Simulation summary

Task: estimate the HSE06+D3 result for C10H8N2S2 (space group P2_1/c, No. 14).
Answer: calculated smallest direct gap 4.006 eV and hole eff. mass (directional harmonic avg.) 1.319 mₑ

Task: estimate the PBEsol result for HgCdMg2Te4 (space group I-4, No. 82).
Answer: calculated smallest direct gap 1.102 eV

Q: What does evGW0@r2SCAN give for Zn6Mg2SeSTe6 (space group Cm, No. 8)?
A: The calculated smallest direct gap is 2.591 eV.

Task: estimate the PBEsol result for Ca5S4Se (space group C2/m, No. 12) (+1.5% shear deformation between [001] and [010]).
Answer: calculated smallest direct gap 2.538 eV

Q: What does evGW0@r2SCAN give for K2TeBrCl5 (space group I4mm, No. 107) (+2.4% strain along the [100] axis, no transverse cell relaxation)?
A: The calculated smallest direct gap is 4.538 eV.

Experiment gives Al3GaN4 (alloy, P63mc) a band gap of 5.2 eV (film, doped, 295 K, photoluminescence).
Task: estimate the GW (G₀W₀@PBE) result for Al3GaN4 (space group P-43m, No. 215).
Answer: calculated smallest direct gap 4.759 eV

Q: What does r2SCAN+D3(BJ) give for V2MgO2F8 (space group C2/m, No. 12) ((001)-plane biaxial strain: +2%)?
A: The calculated smallest direct gap is 3.668 eV.

Task: estimate the HSE06@PBE result for GeBi2Sb2Te7 (space group P-3m1) (-2.25% uniaxial strain along [11-20], other dimensions held).
Answer: calculated smallest direct gap 0.359 eV

Task: estimate the HSE06 result for SnPb2S3 (space group Pmmn, No. 59) ((001)-plane biaxial strain: -1%).
Answer: calculated smallest direct gap 1.161 eV, E_strained − E_unstrained 2.334 meV atom⁻¹ and average in-plane stress (σxx + σyy)/2 (tensile > 0) -1.379 GPa

Q: What does LDA give for CoI3 (space group C2/m, No. 12)?
A: The calculated smallest direct gap is 0.548 eV.

Q: What does HSE06 give for Cd2Hg2MgTe5 (space group R3m, No. 160)?
A: The calculated smallest direct gap is 0.856 eV.

Task: estimate the LDA result for W2S2SeTe (space group P3m1, No. 156) ((0001)-plane biaxial strain: -1%).
Answer: calculated smallest direct gap 1.427 eV

Task: estimate the vdW-DF3-opt2 result for C7H9N (space group Fdd2, No. 43) (P = 2 GPa).
Answer: calculated smallest direct gap 3.803 eV

Task: estimate the vdW-DF3-opt1 result for Ca2ZnNSb (space group P21/m) (-0.5% biaxial strain in the (100) plane).
Answer: calculated smallest direct gap 0.716 eV

Q: What does r2SCAN0 give for Si3GeC4 (space group Amm2, No. 38) (P = 3 GPa)?
A: The calculated smallest direct gap is 4.564 eV.

Experimentally, unstrained ZnV2O6 (C2/m) has a smallest direct gap of 2.6 eV (powder, diffuse reflectance).
Task: estimate the HSE12 result for brannerite-type zinc metavanadate (space group C2/m, No. 12) (+1% strain applied along the [001] axis).
Answer: calculated smallest direct gap 4.176 eV

Task: estimate the HSE06 result for Hg2CdMgSe4 (space group I-42m, No. 121) ((110)-plane biaxial strain: +2%).
Answer: calculated smallest direct gap 0.943 eV, E_strained − E_unstrained 5.458 meV atom⁻¹ and average in-plane stress (σxx + σyy)/2 (tensile > 0) 1.575 GPa

In the lab, ZnP2 (P21/c) at ambient pressure shows a hole mass of 4.27 m_e (along a, exciton reflectivity and transmission spectra). In the lab, ZnP2 (P41212) at ambient pressure shows a smallest direct gap of 2.46 eV (optical spectra).
Task: estimate the HSE06 result for ZnP2 (space group Pna21) (at 10 GPa).
Answer: calculated smallest direct gap 2.600 eV and hole eff. mass (directional harmonic avg.) 0.375 mₑ

Q: What does PBEsol give for H-type La2Si2O7 (space group P-1) (+0.8% uniaxial strain along [010])?
A: The calculated smallest direct gap is 4.858 eV.

Q: What does GW (G₀W₀@r2SCAN) give for In3Ga4AlAs8 (space group Pm) (-1% biaxial strain in the (010) plane)?
A: The calculated smallest direct gap is 0.862 eV.

Q: What does rVV10 give for C14H12Cl6Si2 (space group P-1, No. 2) ((001)-plane biaxial strain: +1.5%)?
A: The calculated smallest direct gap is 3.949 eV.

Task: estimate the GW (G₀W₀@HSE06) result for C15H26O3S (space group P1).
Answer: calculated smallest direct gap 7.576 eV

Task: estimate the r2SCAN+D4 result for C2HCl5 (space group Pnma, No. 62).
Answer: calculated smallest direct gap 4.863 eV

Task: estimate the N12-SX result for Ga3In3P2As4 (space group P3m1, No. 156).
Answer: calculated smallest direct gap 0.931 eV

Task: estimate the HSE06+D3 result for benzonitrile (space group Pc, No. 7).
Answer: calculated smallest direct gap 4.650 eV and hole eff. mass (directional harmonic avg.) 5.782 mₑ

Task: estimate the DD-r2SCANH result for BiTaSrO6 (space group P312, No. 149).
Answer: calculated smallest direct gap 3.981 eV

Task: estimate the HSE03 result for In2PbMo2O8 (space group R-3m).
Answer: calculated smallest direct gap 2.717 eV

Experimentally, Sb2O3 (Pccn) has an optical gap of 3.32 eV (taking the transition as direct, at an unstated temperature, by diffuse reflectance, on a powder).
Task: estimate the HSE06@PBE result for orthorhombic antimony(III) oxide (space group Pccn, No. 56) (-1.5% strain applied along the [001] axis).
Answer: calculated smallest direct gap 2.784 eV

Q: What does HSE06 give for foordite SnNb2O6?
A: The calculated smallest direct gap is 2.638 eV.

Q: What does PBEsol give for Al2In3Sb5 (space group R3m, No. 160)?
A: The calculated smallest direct gap is 0.221 eV.

Task: estimate the HSE06 result for CdHg2S2Se (space group Cmc21) (at 3 GPa).
Answer: calculated smallest direct gap 0.912 eV

Q: What does DSH give for Cu2N2C2SO (space group Pm, No. 6)?
A: The calculated smallest direct gap is 4.617 eV.